compound	symmetry	method	bulk modulus [GPa]	experiment
monoclinic Er6Al2Ge7	C2/m	r²SCAN	88	-
Sc4SiTe3	P2/c	r²SCAN+rVV10	69	-
KAuGa	P213	r²SCAN	36	-
hexagonal Sc6Co2Si	P-62m	r²SCAN	79	-
orthorhombic Gd3Os	Pnma	r²SCAN	62	-
AuBe5-type ZrNi5	-	r²SCAN	197	-
niobium gallium carbide MAX phase	-	r²SCAN	188	-
tetragonal ordered ZnTe0.125Se0.875	P-4m2	r²SCAN	63	-
tetragonal CrIrO4	I41md	r²SCAN	253	-
hexagonal Y4GaN3	P63/mmc	r²SCAN	123	-
orthorhombic LuFe4Ge2	Pnnm	r²SCAN	126	LuFe4Ge2 (ZrFe4Si2-type, P42/mnm): bulk modulus = 160 GPa (high-pressure powder x-ray diffraction)
tetragonal PrRu2Si2	I4/mmm	r²SCAN	136	-
hexagonal ZrNiAl	P-62m	r²SCAN	148	-
trigonal Ca6N3ClF2	P-3m1	r²SCAN	71	-
Li2SrZn4	I4/mmm	r²SCAN	40	-
tetragonal BaIn6Sn	P4/mmm	r²SCAN	40	-
tetragonal yttrium pyrogermanate	-	r²SCAN	147	-
CsCl-type RhGa	-	r²SCAN	211	-
monoclinic Sc5HfN5	C2/m	r²SCAN	193	-
trigonal Ti6N	P-31m	r²SCAN	140	-
tetragonal Mn3Co4Ge	I4/mmm	r²SCAN	206	-
tetragonal La8Bi5Te	I-4	r²SCAN	49	-
tetragonal vanadium antimonate	I41md	r²SCAN	218	-
tetragonal magnesium germanium arsenide	I-42d	r²SCAN+rVV10	61	-